Calculated properties

layered LiCoO2 (No. 166) by r2SCAN+U -> compression modulus 164 GPa; vs expt.: bulk modulus = 149 GPa (powder, high-pressure X-ray diffraction)
barium gold phosphide Ba2AuP3 (No. 69) by r2SCAN+rVV10 -> Ba 5p PDOS per atom integrated over occupied states 6.0, centre of gravity of the occupied Ba 5p states with respect to the Fermi energy -13.33 eV, Au 5d PDOS per atom integrated over occupied states 9.5, centre of gravity of the occupied Au 5d states with respect to the Fermi energy -5.12 eV, P 3p PDOS per atom integrated over occupied states 4.1, centre of gravity of the occupied P 3p states with respect to the Fermi energy -2.69 eV
cesium lithium plutonium bromide Cs3LiPu2Br9 (No. 164) by r2SCAN+U -> calculated VBM-to-CBM gap of the insulating spin channel 5.06 eV
calcium uranium phosphide CaU3P4 (No. 65) by r2SCAN -> imaginary part of the dielectric constant due to interband transitions at 3 eV 9.5, imaginary part of the dielectric constant due to interband transitions at 5 eV 6.6